DFT results

At the PBE+U level, BaMnIn4O8 (Imm2) shows a lattice constant a of 8.301 Å, a lattice constant b of 9.946 Å and a lattice constant c of 5.599 Å.
At the MACE-MPA-0 (machine-learned potential) level, Co3Ni5B4 (Amm2, orthorhombic) (at 2 GPa) shows a volume of 9 Å³ per atom.
At the DFT-PBE level, GeZn6O7 (C2/m) shows an energy of formation of -1.2 eV per atom.
At the DFT-r2SCAN level, In5P4As (I-4m2, tetragonal) shows a volume of 26 Å³ per atom.
At the DFT-PBE level, PdCu3InBi (P-6m2, hexagonal) (at 2 GPa) shows a volume of 17 Å³ per atom.
According to SevenNet-l3i5+D3(BJ) (machine-learned potential), La2ScAlO6 (R-3, rhombohedral) (+1.6% biaxial strain in the (0001) plane) has an energy relative to the unstrained cell of 6.929 meV/atom and a mean in-plane stress, positive in tension of 5.662 GPa.
According to DFT-r2SCAN, Pb2Sn4SSe5 (Cm) has an energy of formation of -0.5 eV per atom.
At the PET-OMat-S (machine-learned potential) level, Ni3In2PBr (R3m, rhombohedral) (-2% biaxial strain in the (0001) plane) shows a volume of 17 Å³ per atom.
According to DFT-PBEsol, LaFeTi2O6 (I-42m) (on the lattice of LaFeSc2O6) has a density of states within about 0.2 eV of the Fermi level of 0.545 states/eV per atom, a spin polarisation near the Fermi level of -64.05 % and a largest spin moment on one atom of 3.389 μB.
According to PBE+D3(BJ), WMoSe2Te2 (P3m1, trigonal) (at 3 GPa) has a volume of 21 Å³ per atom.
According to DFT-PBEsol, Hf2Si2PI (P4mm, tetragonal) (+2% uniaxial strain along [001]) has a volume of 19 Å³ per atom.
According to DFT-PBE, a sheet of Bi4SSe5 has an ionization potential of 6.0 eV.
According to DFT-PBEsol, SnCd2Se2Te (P3m1, trigonal) (at 1.5 GPa) has a volume of 25 Å³ per atom.
According to DFT-PBEsol, LiMgP (P4/nmm) has a mean electron mass of 0.43 electron masses.
In the lab, SiO2 (P42/mnm) shows an optical gap of 8.75 eV (single crystal, 290 K, optical absorption threshold). At the HSE06@PBE level, rutile-type silicon dioxide shows a calculated band gap of 6.9 eV.
According to PET-MAD-S 1.6 (machine-learned potential), HfZr (P-6m2, hexagonal) (+1% biaxial strain in the (0001) plane) (remark: without LO-TO splitting) has a top optical phonon of 135 cm⁻¹.